- monoclinic CsSbSe$_2$ (No. 14): DFT-r2SCAN atomic volume 37 Å³ per atom [observed: volume 35.65 Å³/atom (diffraction)]
- Be4B (P4/nmm): LAK atomic volume 8 Å³ per atom [observed: volume 8.00 Å³/atom (diffraction)]
- alpha-Cr$_2$O$_3$: r2SCAN+rVV10 atomic volume 10 Å³ per atom [observed: volume 9.65 Å³/atom (diffraction)]
- BaMn2As2 (I4/mmm): PBE0 atomic volume 24 Å³ per atom
- trigonal Te (No. 152): PBE+D3 atomic volume 32 Å³ per atom [observed: volume 34.00 Å³/atom (diffraction)]
- L21 Ni$_2$VGa: r2SCAN+rVV10 atomic volume 12 Å³ per atom [observed: volume 12.23 Å³/atom (diffraction)]
- orthorhombic CsTmZnTe$_3$ (No. 63): HSEsol atomic volume 35 Å³ per atom [observed: volume 34.86 Å³/atom (153 K, diffraction)]
- cubic Tl$_3$VS$_4$ (No. 217): PBE+U atomic volume 28 Å³ per atom [observed: volume 26.41 Å³/atom (diffraction)]
- eta-AuSn$_4$ (No. 68): r2SCAN0 atomic volume 25 Å³ per atom [observed: AuSn4 (Aea2): volume 24.84 Å³/atom (diffraction)]
- rhombohedral RbTbSe$_2$ (No. 166): DFT-PBEsol atomic volume 30 Å³ per atom [observed: volume 30.37 Å³/atom (153 K, diffraction)]
- zircon-type ErVO$_4$: r2SCAN, at 300 K with vibrations atomic volume 13 Å³ per atom [observed: volume 13.17 Å³/atom (diffraction)]
- MoF5 (C2/m): LAK atomic volume 13 Å³ per atom [observed: volume 14.65 Å³/atom (diffraction)]
- paratellurite (TeO$_2$): DFT (LDA) atomic volume 14 Å³ per atom [observed: volume 14.70 Å³/atom (diffraction)]
- CdSb-type ZnAs: BLYP atomic volume 22 Å³ per atom [observed: volume 19.46 Å³/atom (100 K, diffraction)]
- D023 HfAl3 (I4/mmm): MS2 atomic volume 17 Å³ per atom
- B2 HfCo (No. 221): DFT-r2SCAN atomic volume 16 Å³ per atom [observed: volume 15.84 Å³/atom (diffraction)]
- half-Heusler MnPtSn (F-43m): vdW-DF2 atomic volume 22 Å³ per atom [observed: volume 20.47 Å³/atom (diffraction)]
- monoclinic InSb$_2$Se$_4$Br (No. 12): BLYP (remark: it relaxed far from the starting structure) atomic volume 52 Å³ per atom [observed: volume 27.35 Å³/atom (293 K, diffraction)]
- Heusler Ru2HfSn (Fm-3m): B3LYP atomic volume 17 Å³ per atom
- cubic RbBH$_4$ (No. 216): AM05 atomic volume 14 Å³ per atom
- CsCl-type ZrIr: MACE-MPA-0 (a learned potential that was trained on PBE), at its own relaxed structure and not DFT's atomic volume 18 Å³ per atom [observed: volume 18.26 Å³/atom (diffraction)]
- o-Ni$_4$B$_3$: optB86b-vdW atomic volume 8 Å³ per atom [observed: volume 8.36 Å³/atom (diffraction)]
- CuFeS2 (I-42d): DFT-r2SCAN atomic volume 18 Å³ per atom [observed: volume 18.22 Å³/atom (diffraction)]
- monoclinic SeCl$_4$ (No. 15): LAK atomic volume 27 Å³ per atom [observed: volume 27.18 Å³/atom (diffraction)]